Computed values

Q: What does r²SCAN give for monoclinic Pd2SbAs2P (P2/c)?
A: The atomic volume is 21.0 Å3/atom.

Task: estimate the r²SCAN result for hexagonal rubidium tantalum oxide (Rb3Ta5O14) (P-62m).
Answer: atomic volume 14.8 Å3/atom

Q: What does r²SCAN+U give for monoclinic nickel vanadium oxide (NiV2O6) (C2/m)?
A: The atomic volume is 11.0 Å3/atom.
Experiment gives NiV2O6 (P-1) a volume of 10.88 Å³/atom (diffraction).

Q: What does r²SCAN give for Pb3InRu4O14 (C2) (no spin)?
A: The atomic volume is 12.3 Å3/atom.

Q: What does r²SCAN give for stannite Ag2CdGeSe4 (I-42m)?
A: The atomic volume is 26.4 Å3/atom.

Task: estimate the r²SCAN+rVV10 result for clinopyroxene MgGeO3 (C2/c).
Answer: atomic volume 10.8 Å3/atom
In the lab, it shows a volume of 10.88 Å³/atom (293 K, diffraction).

Q: What does r²SCAN give for Zn2Ti5N4 (P-3m1)?
A: The atomic volume is 11.2 Å3/atom.

Task: estimate the r²SCAN result for hexagonal hafnium niobium germanide (HfNbGe) (P6_3/mmc).
Answer: atomic volume 17.8 Å3/atom

Task: estimate the HSE06 result for tetragonal Be2GeSiAs4 (I-4).
Answer: atomic volume 19.3 Å3/atom

Q: What does r²SCAN give for monoclinic Tc-Ni-Pd compound Tc23Ni6Pd15 (Pm)?
A: The atomic volume is 13.8 Å3/atom.

Task: estimate the r²SCAN result for orthorhombic nickel phosphide (NiP2) (Pbca).
Answer: atomic volume 13.6 Å3/atom
Experiment gives NiP2 (C2/c) a volume of 14.59 Å³/atom (diffraction).

Task: estimate the r²SCAN result for monoclinic calcium magnesium nitride (Ca5Mg4N6) (P2_1/c).
Answer: atomic volume 14.5 Å3/atom